First-principles data

PBE predicts that ZrTaGe2 in Pmm2 (-2.4% uniaxial strain along [010]) has an electronic density of states near the Fermi level (within about 0.2 eV) of 0.565 states/eV per atom, a strain energy per atom of 6.057 meV atom⁻¹ and a uniaxial tensile stress (negative in compression) of -4.255 GPa.

PBE gives CsCl-type AlPd (+1% (110) biaxial strain) a mass density of 7.526 g/cm³, an average nearest-neighbor distance of 2.657 Å, a minimum first-shell coordination distance d_min of Al of 2.657 Å, a longest Al bond length in the first coordination shell of 2.691 Å and an out-of-plane strain ε⊥ for the (110) orientation of -0.905 %. Experiment gives unstrained AlPd (cubic, Pm-3m) a density of 7.812 g/cm³ (phase stable above 1128 K, X-ray).

rigid-ion Morse (force field) gives Sn2Ba3O7 in I4/mmm, tetragonal a wavenumber of the lowest-lying optical phonon at the Brillouin zone centre (negative if imaginary) of 65.11 cm⁻¹.

RPBE predicts that AlIn3Sc2N6 in Fmmm, orthorhombic (Fmmm-ordered, unlike-pair fraction 50%) (remark: doubtful: it includes the strain energy of another functional's geometry) has a total-energy difference E − E(ordered Pmmm) of -7.053 meV atom⁻¹.

PBEsol gives Ba2BiTaO6 in R-3 a conduction-band effective mass of 0.48 m_0.

HSEsol predicts that InGaSe2 in P-3m1 (+1.2% biaxial strain in the (0001) plane) has a computed minimum direct band gap of 0.862 eV.

PBEsol gives InAgRb2Br6 in Fm-3m, cubic (cell parameters taken from Cs2AgInBr6) (remark: doubtful) a shear modulus (VRH average) of 5.67 GPa, a Young's modulus (Voigt–Reuss–Hill average) of 15.86 GPa, an elastic stiffness coefficient c11 of 30.91 GPa, an elastic stiffness coefficient c12 of 23.96 GPa, an elastic stiffness coefficient c44 of 7.87 GPa and a Poisson's ratio (Voigt–Reuss–Hill average) of 0.399.

PBE predicts that Hf2AlTiC4 in Pmmm has an electronic density of states near the Fermi level (within about 0.2 eV) of 0.327 states/eV per atom.

rev-vdW-DF2 gives MgSnGe2O4 in I4mm (at 0.5 GPa) a (V − V0)/V0 of -1.018 %.

r2SCAN predicts that CoTiBi2O6 in Fm-3m, cubic has an electronic density of states near the Fermi level (within about 0.2 eV) of 0.429 states/eV per atom, a spin polarization near the Fermi level of -80.97 % and a maximum atom-resolved spin moment of 2.735 Bohr magnetons.

PBE predicts that NbOTe in Pmn2_1, orthorhombic (20 GPa) has a computed Eg of 0.00 eV.

PBE predicts that CoWGe in P-62m, hexagonal (AFM, alternating (0001) planes) has a total magnetic moment per atom of 0.00 Bohr magnetons per atom.

PBE predicts that B6N5P in Cm, monoclinic has a minimum first-shell coordination distance d_min of P of 1.798 Å and a longest P bond length in the first coordination shell of 1.852 Å.

PET-MAD-S 1.6 (machine-learned potential) predicts that PbTa2SiGe4 in P-42m, tetragonal (-1% (001) biaxial strain) has a strain energy per atom of 0.889 meV atom⁻¹ and an average in-plane stress (tensile positive) of -0.520 GPa.

PBEsol predicts that Ir2RhMo in P3m1, trigonal (cell parameters taken from MoRhCo2) has an electronic density of states near the Fermi level (within about 0.2 eV) of 0.728 states/eV per atom, a mean magnitude of the group velocity on the Fermi surface of 5.351 10⁵ m/s, a polarization-averaged intraband plasma energy of 7.152 eV, a free-carrier plasma energy in the ab plane of 7.810 eV, a c-axis unscreened plasma energy of 5.611 eV and a direction-averaged ρλ of 6.114 10⁻¹⁶ Ω m².

Stillinger-Weber (force field) gives Zn4CdS5 in R3m, rhombohedral (+2.25% uniaxial strain parallel to [0001]) a strain energy per atom of 2.533 meV atom⁻¹ and a uniaxial tensile stress (negative in compression) of 1.679 GPa.

PBEsol predicts that InTlSeTe in Ima2, orthorhombic (-2% (010) biaxial strain) has a longest Tl bond length in the first coordination shell of 3.534 Å and an out-of-plane strain ε⊥ for the (010) orientation of 1.878 %.

r2SCAN predicts that AlKRb2F6 in Fm-3m, cubic has a mass density of 3.602 g/cm³, an average nearest-neighbor distance of 2.137 Å, a unit cell dimension a of 8.650 Å and a mean Al-site bond distance (CN = 6) of 1.815 Å. As measured, it has a density of 3.554 g/cm³ (elpasolite, single crystal, 293 K, X-ray density, single-crystal X-ray diffraction) and a = 8.689 Å (elpasolite (ordered double perovskite), single crystal, 293 K, single-crystal X-ray diffraction).

vdW-DF-cx predicts that PtNi in Pm-3m, cubic has an electronic density of states near the Fermi level (within about 0.2 eV) of 1.623 states/eV per atom.

PBE gives cubic perovskite YAlO3 in Pm-3m a computed Eg of 2.90 eV.

PBE predicts that Mo3W2VC6 in P3m1, trigonal has an electronic density of states near the Fermi level (within about 0.4 eV) of 0.333 states/eV per atom.

PBE gives Rh2O3(II)-type In2O3 a mass density of 7.187 g/cm³, an average nearest-neighbor distance of 2.169 Å, a unit cell dimension a of 8.081 Å, a b lattice parameter of 5.589 Å, a unit cell dimension c of 5.681 Å and a minimum nearest-neighbour distance for In of 2.163 Å. In experiments on it, a = 7.929, b = 5.482, c = 5.59 Å (powder, on the paper's own axes). In experiments on In2O3 (phase not stated), the density is 7.179 g/cm³ (cubic).

PBEsol predicts that La2NiTi3O10 in I-4m2 (+3% biaxial strain in the (110) plane) has a volume of 12.0 A^3/atom.

PBEsol gives LaH2F in P6/mmm a wavenumber of the lowest-lying optical phonon at the Brillouin zone centre (negative if imaginary) of 46.31 cm⁻¹ and a mean high-frequency relative permittivity of 3.985.